When Sn4S5SeTe2 (Cm) is calculated with PBEsol, the formation energy is -0.31 eV per atom. When Pb2HfTiO6 (P4/mmm) is calculated with PBEsol (remark: without LO-TO splitting), the maximum zone-center phonon frequency (no LO-TO splitting) is 751 cm-1. When KFeSe2 (potassium iron selenide) (C2/c) is calculated with HSE06, the total magnetic moment per atom is 0.00 Bohr magnetons per atom. We ran PET-OMat-S (machine-learned potential) on lanthanum hexaboride (Pm-3m) (+1.5% shear strain between [110] and [001]) (remark: without LO-TO splitting) and found that its maximum zone-center phonon frequency (no LO-TO splitting) is 1261 cm-1. In the lab, unstrained LaB6 (Pm-3m) shows a highest zone-centre phonon of 1256 cm⁻¹ (single crystal, A1g mode, highest of the Raman-active modes, Raman scattering). We ran GW (G0W0@LDA) on hexagonal diamond (carbon) (-3% biaxial strain in the (10-10) plane) and found that its calculated E_gap is 4.51 eV. When unstrained C (diamond) is measured, the band gap is 5.5 eV (indirect, CVD diamond, EELS). When WMoS2Se2 (P-6m2) is calculated with LDA, the calculated Eg (direct) is 1.103 eV. In experiments on WMoS2Se2 (alloy, P63/mmc), the optical gap is 1.74 eV (nanostructure, UV-Vis absorbance). When Tl2MnGeTe4 (I-42m) is calculated with RPBE (remark: doubtful: so small a gap may close between the k-points), the calculated E_gap is 0.07 eV. When Ti6GaSb (P-6m2) (at 7.5 GPa) is calculated with PBEsol, the D(E) averaged from about 0.2 eV below to about 0.2 eV above EF is 0.973 states/eV per atom.